Computed values

| formula | space group | system | method | result | lab value |
|---|---|---|---|---|---|
| rhombohedral LiAl<sub>2</sub>Cr<sub>3</sub>O<sub>8</sub> | R3m, rhombohedral | - | r2SCAN+U | enthalpy of formation -2.74 eV per atom | - |
| monoclinic Zr<sub>2</sub>V<sub>3</sub>F<sub>15</sub> | P2/m, monoclinic | - | PET-OMat, harmonic (on a structure that the potential relaxed and DFT didn't) | wavenumber of the lowest-lying q = 0 optical phonon computed with an ML potential (negative for an unstable mode) 40 cm-1; maximum phonon frequency at Γ from a machine-learned interatomic potential (no NAC) 605 cm-1; lowest phonon frequency at cell-doubling wavevectors from a machine-learning potential (negative if imaginary) -263 cm-1; most negative phonon frequency (MLIP, 0 if no imaginary modes) -263 cm-1; maximum phonon frequency (machine-learning potential) 645 cm-1 | - |
| monoclinic BeIF | P2<sub>1</sub>/c, monoclinic | - | HSE06+D3 | magnetization M 0.00 μ_B/atom | - |
| monoclinic Ag<sub>3</sub>SiF<sub>7</sub> | Cm, monoclinic | - | HSE06 hybrid DFT | magnetization M 0.00 μ_B/atom | - |
| Fe3O4(OH) | Cm | - | r2SCAN meta-GGA | computed direct gap E<sub>g</sub>^dir 1.59 eV | - |
| V5MoGe2B | Amm2 | - | r2SCAN meta-GGA | V/N 13.0 A^3/atom | - |
| NaMoN2 | R3m | - | r2SCAN meta-GGA | V/N 11.1 A^3/atom | - |
| orthorhombic HoZn<sub>2</sub> | Imma, orthorhombic | - | DFT (PBE) | enthalpy of formation -0.40 eV per atom | - |
| monoclinic RuPSe | P2<sub>1</sub>/c, monoclinic | - | r2SCAN meta-GGA | enthalpy of formation -0.54 eV per atom | - |
| rhombohedral C | R-3m, rhombohedral | - | r2SCAN+rVV10 | magnetization M 0.00 μ_B/atom | - |
| monoclinic CsRbLu<sub>2</sub>O<sub>4</sub> | P2/c, monoclinic | - | HSE06 hybrid DFT | computed bandgap 4.38 eV | - |
| trigonal YCuTeSe | P3m1, trigonal | - | r2SCAN meta-GGA | V/N 25.8 A^3/atom | - |
| LaCuAsH | P3m1 | - | DFT (PBE) | mass density 6.92 g/cm³; decomposition energy ΔE<sub>d</sub> (compound minus competing phases) -87 meV atom⁻¹; cohesive energy of the solid 4.12 eV per atom | - |
| tetragonal Tl<sub>3</sub>PbBr<sub>5</sub> | I4/mcm, tetragonal | - | DFT (PBE) | magnetization M 0.00 μ_B/atom | - |
| tetragonal TiVF<sub>8</sub> | P4/mmm, tetragonal | - | r2SCAN+U | computed bandgap 1.70 eV | - |
| monoclinic La<sub>4</sub>O<sub>4</sub>(SO<sub>4</sub>)S | C2, monoclinic | - | r2SCAN meta-GGA | decomposition energy ΔE<sub>d</sub> (compound minus competing phases) 53 meV atom⁻¹ | - |
| tetragonal Li<sub>8</sub>LaAl<sub>4</sub> | I4/mmm, tetragonal | - | DFT (PBE) | V/N 18.9 A^3/atom | - |
| monoclinic Cr<sub>2</sub>TiO<sub>8</sub> | C2/m, monoclinic | - | r2SCAN+U | computed bandgap 1.92 eV | - |
| orthorhombic KAgO<sub>2</sub> | Cmcm, orthorhombic | - | r2SCAN+rVV10 | V/N 17.9 A^3/atom | - |
| tetragonal Sr<sub>2</sub>NiTeO<sub>6</sub> | I4/m, tetragonal | - | r2SCAN meta-GGA | V/N 12.3 A^3/atom | Sr2NiTeO6 (C2/m): volume 12.34 Å³/atom (diffraction) |
| alpha-CsPbI<sub>3</sub> | - | - | r2SCAN, of the electrons alone, at long wavelengths | refractive index n 2.322; Δn 0.000 | CsPbI3 (phase not stated): refractive index 2.46 (at 435 nm) |
| orthorhombic KMg<sub>2</sub>InCl<sub>6</sub> | Pmn2<sub>1</sub>, orthorhombic | - | r2SCAN meta-GGA | magnetization M 0.00 μ_B/atom | - |
| rhombohedral La<sub>2</sub>Ni<sub>3</sub>Rh | R-3m, rhombohedral | element: H | r2SCAN meta-GGA | computed bandgap of the H-filled structure 0.00 eV | - |
| tetragonal Sr<sub>3</sub>V<sub>2</sub>H<sub>2</sub>O<sub>5</sub> | I4/mmm, tetragonal | - | r2SCAN linear response | Curie-Weiss temperature from linear response -34 K | - |